At the GGA-PBE level, ordered Na0.25Rb0.75H (space group Pmmm, orthorhombic) (+0.5% uniaxial strain along [010]) (remark: doubtful) shows a directionally averaged hole effective mass (harmonic mean) of 0.854 m₀.
According to PBE+D3(BJ), nickel(IV) oxide (space group R-3m, rhombohedral) (+2.4% biaxial strain in the (0001) plane, other dimensions held) has a me* of 1.06 m₀.
At the LDA level, GePt3S4 (space group Pmmm, orthorhombic) shows a formation energy per atom of -0.37 eV atom⁻¹.
At the GGA-PBEsol level, InGaAlSb3 (space group Imm2, orthorhombic) (+1% uniaxial strain along [001]) shows a cell length a of 4.420 angstrom, a length of lattice vector b of 4.427 angstrom, a c of 18.89 angstrom, a density of 5.184 g/cc, a mean distance to the closest neighbouring atom of 2.692 angstrom and a minimum first-shell coordination distance d_min of Ga of 2.666 angstrom.
At the rigid-ion Morse (force field) level, titanium orthosilicate (space group P2, monoclinic) (+1.5% uniaxial strain along [001]) (remark: without LO-TO splitting) shows a highest optical phonon frequency at Γ of 1027 cm⁻¹.
According to MACE-MPA-0 (machine-learned potential), Sr2RhO2S2 (space group Imm2, orthorhombic) (remark: doubtful: it relaxed to a cell whose proportions differ from the given one's by over 8%; without LO-TO splitting) has a highest optical phonon frequency at Γ of 541 cm⁻¹.
At the PET-OMat-S (machine-learned potential) level, PdPtGeSi (space group Pm, monoclinic) shows a Hill shear modulus of 50.00 GPa and a Young's modulus (Voigt–Reuss–Hill average) of 134.4 GPa.
According to PBE+D3, tetragonal lanthanum oxide fluoride (-1.2% uniaxial strain along [110]) has a volume per atom of 16.1 A^3/atom. In the lab, unstrained LaOF (P4/nmm) shows a volume of 16.32 Å³/atom (diffraction).
According to GGA-PBEsol, Zr2GaBi (space group Amm2, orthorhombic) has a maximum first-shell bond length around gallium of 2.859 angstrom.
According to GGA-PBEsol, scandium orthotantalate (space group Cmc2_1, orthorhombic) (remark: doubtful) has a me* of 2.06 m₀.
According to B3LYP, ordered ZrS1.5Se0.5 (space group P3m1, trigonal) (on the lattice of Sn2S3Se) has a computed lowest direct band-gap energy E_dir of 2.289 eV.
According to PET-OMat-S (machine-learned potential), FePtGeSi (space group P2_1, monoclinic) has a lowest Γ-point phonon frequency excluding acoustic modes (imaginary reported as negative) of 60.04 cm⁻¹.
At the GGA-PBE level, MnFe2 (space group P-3m1) shows a volume per atom of 10.5 A^3/atom.
At the PET-OMAD-S (machine-learned potential) level, Ga4SbAs3 (space group P-43m) (-3% uniaxial strain along [110]) shows a volume per atom of 23.7 A^3/atom.
According to GGA-PBEsol, AgAu4Pd (space group P-6m2, hexagonal) (at 9 GPa) (remark: doubtful) has a N(E) within ~0.2 eV of EF of 0.328 states/eV per atom.
At the HSE06@PBE level, InGaS3 (space group Cm) (on the lattice of InGaSe3) shows a computed electronic band gap of 0.90 eV. When unstrained InGaS3 (P61) is measured, the band gap is 2.73 eV (imaging spectroscopic ellipsometry).
At the GGA-PBEsol level, Hf4CN3 (space group Pm-3m, cubic) shows a N(E) within ~0.2 eV of EF of 0.265 states/eV per atom, a Hill shear modulus of 187.2 GPa, a Young's modulus (Voigt–Reuss–Hill average) of 460.6 GPa, an elastic constant C11 of 614.4 GPa, an elastic constant C12 of 119.6 GPa and an elastic constant C44 of 155.1 GPa.
According to rigid-ion Morse (force field), Ba2SrTi3O9 (space group Pmm2, orthorhombic) (remark: doubtful) has a Hill shear modulus of 89.60 GPa, a Young's modulus (Voigt–Reuss–Hill average) of 227.5 GPa, a Poisson's ratio (Hill) of 0.270, a longitudinal wave speed cL in a polycrystal of 7.045 km/s, a polycrystalline shear wave velocity of 3.957 km/s and a θD from the mean sound velocity of 563.8 K.
According to GGA-PBEsol, L10 NiPt (space group P4/mmm) (spins alternating (100) planes) has a total magnetic moment per atom of 0.00 μB/atom. Experiment gives Ni0.5Pt0.5 (alloy, Fm-3m) a saturation moment per atom of 0.22 μB (average moment per atom).
According to rev-vdW-DF2, GeTe (space group P63/mmc) has a density of states at the Fermi level of 0.117 states/eV per atom and a total energy with respect to the NaCl-type structure of 53.21 meV/atom.
At the GGA-PBE level, V2TaNbO8 (space group C2/m, monoclinic) (-1.5% uniaxial strain along [100]) shows a total magnetic moment per atom of 0.33 μB/atom.
According to GGA-PBE, InAl2P3 (space group P3m1) (at 8 GPa) has a volume per atom of 20.7 A^3/atom.
According to BLYP, gold (space group Im-3m, cubic) has a ⟨vF⟩ of 14.23 10⁵ m/s.
According to PET-OMAD-S (machine-learned potential), ordered Sn0.25Si0.25Ge0.5 (space group Cm, monoclinic) has a volume per atom of 24.6 A^3/atom.
According to GGA-PBEsol, SnAlGe2 (space group Pmm2, orthorhombic) has a N(E) within ~0.2 eV of EF of 0.398 states/eV per atom and a ⟨vF⟩ of 9.467 10⁵ m/s.
At the RPBE+D3 level, Ca3PbS (space group Pm-3m) (at 1 GPa) shows a volume per atom of 30.2 A^3/atom.
According to HSE06, a freestanding sheet of Bi2InSbTe6 (+0.5% biaxial strain in its plane) (remark: doubtful) has an IP of 5.51 eV.
According to PBE+D3(BJ), InGa2AlO6 (space group R3, rhombohedral) (-1.5% uniaxial strain along [1-100]) has a computed lowest direct band-gap energy E_dir of 3.136 eV.
According to GGA-PBEsol, AuAg2Sb3 (space group Fmm2, orthorhombic) has a density of 9.887 g/cc, a mean distance to the closest neighbouring atom of 2.822 angstrom, a cell length a of 5.571 angstrom, a length of lattice vector b of 10.23 angstrom, a c of 9.174 angstrom and an average Sb-site bond length (15 nearest neighbors) of 3.352 angstrom.
According to PBE+D3(BJ), TlAlPAs (space group P3m1) has a volume per atom of 24.9 A^3/atom.
At the rigid-ion Morse (force field) level, magnesium metagermanate ilmenite shows a volume per atom of 9.9 A^3/atom. In the lab, it shows a volume of 9.67 Å³/atom (diffraction).
According to LDA, In2GaAlO6 (space group P-6m2) has a formation energy per atom of -2.27 eV atom⁻¹.